## hcp Au (P63/mmc), (0001) surface, 21.9 Å film
EAM (force field) results
surface energy σ: 0.78 J/m^2
measured: Au (fcc, Fm-3m): mean surface energy = 1.4 J/m² (solid surface tension)

## CuHf2 (C2/m)
r²SCAN results
electronic density of states near the Fermi level (within about 0.4 eV): 0.824 states/eV per atom

## La4P3N (Pm-3m)
GGA-PBE results
density ρ: 5.350 g/cc
average nearest-neighbor distance: 2.951 Å
a: 5.903 Å
mean nearest-neighbour (NN) distance of nitrogen for a coordination number of 6: 2.951 Å
mean nearest-neighbour (NN) distance of phosphorus for a coordination number of 6: 2.951 Å

## NiSi (Pmmn), Al$_{\mathrm{Si}}$, dopant: Al, 12.5%
GGA-PBEsol results
electronic density of states near the Fermi level (within about 0.4 eV): 0.219 states/eV per atom

## NbW4 (I4/mmm), (110) surface, 4.5 Å film
r²SCAN results
surface energy σ: 3.22 J/m^2

## In$_{2}$Ga$_{4}$AsSb$_{5}$ (Pm), neutral V$_{\mathrm{Ga}}$ (site 2 of 4), 24-site supercell
GGA-PBEsol results
electronic density of states near the Fermi level (within about 0.4 eV): 0.317 states/eV per atom

## Mg$_{3}$ZnO$_{4}$ (C2/m), (010) face, t$_{film}$ = 4.5 Å
RPBE results
calculated E$_{gap}$: 0.71 eV

## Y2Lu2S5O (C2)
GGA-PBE results
harmonic mean of the directional hole effective masses: 1.032 m0
energy of mixing ΔE$_{mix}$ (reference states: YLuO$_{3}$ and YLuS$_{3}$, both in space group R32): 58.12 meV atom⁻¹

## monoclinic Ga$_{2}$O$_{3}$
GGA-PBE results
ΔE$_{f}$: -1.82 eV atom⁻¹
measured: formation enthalpy = -1079 kJ/mol, or -2.237 eV/atom

## L12 ScAl3 (Pm-3m), (111) surface, 14.1 Å film
GGA-PBE results
vacuum work function: 4.57 eV

## SiGe (P1)
HSEsol results
calculated width of the largest electronic gap close to E$_{F}$: 0.922 eV
calculated highest occupied to lowest unoccupied eigenvalue gap: 0.922 eV
measured: Si0.5Ge0.5 (alloy, amorphous): optical gap = 1.43 eV (film, hydrogenated a-Si,Ge:H, about 50 at.% Ge, magnetron sputtered, Tauc plot)

## Na2CdSn (P63/mmc)
GGA-PBEsol results
a: 4.964 Å
c-axis lattice parameter: 10.01 Å
measured: a = 4.99, c = 10.111 Å (diffraction)

## CeO2 (I41/amd), (100) surface, 8.5 Å film
DFT-LDA results
surface energy σ: 0.82 J/m^2
measured: CeO2 (Fm-3m): mean surface energy = 0.86 J/m² (surface enthalpy, hydrated surface, averaged over facets, calorimetry on nanoparticles)

## Ag2CuSn (P21/m), (010) surface, 7.0 Å film
PBEsol+D3(BJ) results
vacuum work function: 4.48 eV

## Si$_{5}$Ge$_{11}$ (Pm)
r²SCAN results
cell volume per atom: 21.8 A^3/atom

## tetragonal ZrO$_{2}$, (100) face, t$_{film}$ = 3.6 Å
HSE06@PBE results
calculated smallest direct gap: 5.521 eV
measured: ZrO2 (tetragonal, P42/nmc): smallest direct gap = 5.87 eV (film, nanostructure, 5 nm layers in Al2O3 nanolaminate, Al2O3 absorption subtracted, optical transmission and reflection)

## ZrTa$_{5}$C$_{6}$ (P$\bar{3}$m1), N$_{\mathrm{C}}$ (site 1 of 3), substituted fraction x = 1/24
r²SCAN results
electronic density of states near the Fermi level (within about 0.4 eV): 0.281 states/eV per atom

## cubic GaP, neutral P$_{\mathrm{Ga}}$, supercell of 32 atoms, under gallium-rich conditions
GGA-PBE results
E$_{f}$: 3.51 eV

## In$_{2}$GaAl$_{3}$N$_{6}$ (P3m1), Ge$_{\mathrm{N}}$ (site 6 of 6), substituted fraction x = 1/18
GGA-PBE results
calculated width of the largest electronic gap close to E$_{F}$: 0.274 eV
calculated highest occupied to lowest unoccupied eigenvalue gap: 0.000 eV

## chalcopyrite InGaP$_{2}$, (110) face, t$_{film}$ = 4.0 Å
vdW-DF2 results
EA: 3.78 eV

## FeScInS$_{4}$ (Imma)
GGA-PBE results
electronic density of states near the Fermi level (within about 0.4 eV): 0.406 states/eV per atom
spin polarization near E$_{F}$: -98.06 %
maximum local spin moment: 3.184 Bohr magnetons
energy of mixing ΔE$_{mix}$ (reference states: FeIn$_{2}$S$_{4}$ and FeSc$_{2}$S$_{4}$, both in space group Fd$\bar{3}$m): 18.01 meV atom⁻¹

## MgSnSb$_{2}$ (R3m)
SevenNet-0 (machine-learned potential) results
cell volume per atom: 35.8 A^3/atom

## orthorhombic GeS (Pnma), 2D sheet, 3 monolayers
PBE0@PBE results
EA: 2.96 eV
measured: GeS (Pnma): electron affinity = 4.11 eV (photoemission ionisation energy minus band gap)

## Co$_{2}$NiSi$_{6}$ (P$\bar{3}$m1), Sb$_{\mathrm{Si}}$ (next to 1 Co and 3 Ni), substituted fraction x = 1/24
r²SCAN results
energy of substitution: 1.87 eV